Simulation summary

formula, space group, system, measured, theory, remark, result
CoPtNi4Cu2, P3m1, at 7.5 GPa, -, DFT-PBEsol, -, density of states N(E) averaged over approximately EF ± 0.4 eV 1.194 states/eV per atom; spin polarization near EF -59.50 %; largest local spin magnetic moment μ_spin 1.679 μ_B
TiTa₂NbO₈, Immm, "uniaxial ε_[100] = +3%, ε⊥ = 0", -, DFT-PBEsol, -, density of states N(E) averaged over approximately EF ± 0.4 eV 0.594 states/eV per atom; strain energy Es 10.15 meV per atom; σ_uniaxial (tensile > 0) 9.688 GPa
TiSn3Se8, C2/m, +2% biaxial strain in the (100) plane, -, PBE+D3(BJ), -, density of states N(E) averaged over approximately EF ± 0.4 eV 0.299 states/eV per atom; strain energy Es 6.018 meV per atom; average in-plane stress (σxx + σyy)/2 (tensile > 0) 2.018 GPa
HfMn₃Fe₃SiGe₅, P2, (100) plane strained biaxially by -1.6%, -, DFT-PBEsol, -, density of states N(E) averaged over approximately EF ± 0.4 eV 0.702 states/eV per atom; spin polarization near EF -26.82 %; largest local spin magnetic moment μ_spin 1.715 μ_B; strain energy Es 8.325 meV per atom; average in-plane stress (σxx + σyy)/2 (tensile > 0) -6.637 GPa
HfZr₂N₃, C2/m, Immm site ordering, -, DFT-PBEsol, -, density of states N(E) averaged over approximately EF ± 0.4 eV 0.311 states/eV per atom
Ba₃RuTi₂O₉, P4/mmm, -, -, revPBE, doubtful, density of states N(E) averaged over approximately EF ± 0.4 eV 0.239 states/eV per atom; largest local spin magnetic moment μ_spin 0.455 μ_B
Ti₃MoAl₈, Amm2, uniaxial [100] strain of -0.75%, -, DFT (r2SCAN), -, density of states N(E) averaged over approximately EF ± 0.4 eV 0.495 states/eV per atom; strain energy Es 0.522 meV per atom; σ_uniaxial (tensile > 0) -1.309 GPa
NbMo₃S₈, P6̄m2, -, -, rev-vdW-DF2, -, density of states N(E) averaged over approximately EF ± 0.4 eV 0.192 states/eV per atom
Ti₂Hf₃Nb₂C₇, Imm2, at 10 gigapascals, -, DFT-PBEsol, -, density of states N(E) averaged over approximately EF ± 0.4 eV 0.239 states/eV per atom
YAu₄Al₈, I4/mmm, -, -, revTPSS, -, density of states N(E) averaged over approximately EF ± 0.4 eV 0.343 states/eV per atom
Hf₃ZrTi₂N₆, Pm, -, -, LAK, -, density of states N(E) averaged over approximately EF ± 0.4 eV 0.359 states/eV per atom
SnHfSi₂Se₈, Pmmm, -, -, DFT (r2SCAN), -, density of states N(E) averaged over approximately EF ± 0.4 eV 0.251 states/eV per atom
Cu₄GaAl₇, R3m, -, -, DFT (r2SCAN), -, density of states N(E) averaged over approximately EF ± 0.4 eV 0.265 states/eV per atom
VSi₃C₄, P3m1, -, -, GFN1-xTB (tight binding), -, density of states N(E) averaged over approximately EF ± 0.4 eV 0.558 states/eV per atom
Sn₄SSe₄Te₃, Pm, in the Mo₄SSe₄Te₃ lattice, -, rVV10, -, density of states N(E) averaged over approximately EF ± 0.4 eV 0.365 states/eV per atom
ThCr2Si2-type BaCo₂As₂, -, opposite spins on successive (100) layers, -, LAK, -, density of states N(E) averaged over approximately EF ± 0.4 eV 0.562 states/eV per atom; largest local spin magnetic moment μ_spin 1.431 μ_B
Co₂Ge, Pnma, uniaxial [100] strain of -2.25%, -, DFT-PBE, -, density of states N(E) averaged over approximately EF ± 0.4 eV 1.020 states/eV per atom; spin polarization near EF -27.03 %; largest local spin magnetic moment μ_spin 0.757 μ_B; strain energy Es 4.331 meV per atom; σ_uniaxial (tensile > 0) -5.409 GPa
Ta₅NbV₂C₈, P2/m, uniaxial [100] strain of +1.5%, -, DFT (r2SCAN), -, density of states N(E) averaged over approximately EF ± 0.4 eV 0.377 states/eV per atom; strain energy Es 3.926 meV per atom; σ_uniaxial (tensile > 0) 7.892 GPa
CuRh₂O₄, Fd3̄m, (001) plane strained biaxially by +1%, -, DFT (r2SCAN), doubtful, density of states N(E) averaged over approximately EF ± 0.4 eV 0.558 states/eV per atom; spin polarization near EF -53.44 %
CaNi₄S₈, R3̄m, -, -, DFT-PBE, not the ground state, density of states N(E) averaged over approximately EF ± 0.4 eV 0.503 states/eV per atom; spin polarization near EF 32.47 %; largest local spin magnetic moment μ_spin 0.884 μ_B
CuGe₂N₃, Cmc2₁, (001) plane strained biaxially by -1.6%, -, revPBE+D3(BJ), -, density of states N(E) averaged over approximately EF ± 0.4 eV 0.040 states/eV per atom
Fe₃N₄, Fd3̄m, -, -, DFT-PBEsol, -, density of states N(E) averaged over approximately EF ± 0.4 eV 0.683 states/eV per atom; spin polarization near EF -25.39 %; largest local spin magnetic moment μ_spin 1.373 μ_B
trirutile CoSb₂O₆, -, -, "ordered moment = 3.3 μB (for Co, give or take 0.2, extrapolated to 0 K, by neutron diffraction)", DFT (LDA), -, density of states N(E) averaged over approximately EF ± 0.4 eV 0.389 states/eV per atom; spin polarization near EF -79.20 %; largest local spin magnetic moment μ_spin 2.544 μ_B
Sr₃HfMn₂O₉, P4/mmm, -, -, DFT-PBEsol, not the ground state, density of states N(E) averaged over approximately EF ± 0.4 eV 0.363 states/eV per atom; spin polarization near EF 74.82 %; largest local spin magnetic moment μ_spin 2.660 μ_B